{"compound": "cubic lanthanum cobalt oxide", "system": "under 2.5 GPa", "method": "r2SCAN meta-GGA", "mean atomic volume [Å3/atom]": 11.0, "lab value": "LaCoO3 (Pm-3m) at ambient pressure: volume 11.15 Å³/atom (diffraction)"}
{"compound": "Sr2MgMoO6", "space_group": "I4/m", "system": "+2.4% uniaxial strain along [100]", "method": "r2SCAN+D3(BJ)", "mean atomic volume [Å3/atom]": 12.3, "lab value": "unstrained Sr2MgMoO6 (P-1): volume 12.27 Å³/atom (diffraction)"}
{"compound": "ThCr2Si2-type Ni2BaAs2", "system": "uniaxial strain ∥ [001]: -1%", "method": "MACE-MPA-0 (machine-learned potential)", "mean atomic volume [Å3/atom]": 20.1}
{"compound": "austenite (iron)", "method": "AM05", "remark": "not the ground state; doubtful", "mean atomic volume [Å3/atom]": 9.8, "lab value": "volume 11.58 Å³/atom (diffraction)"}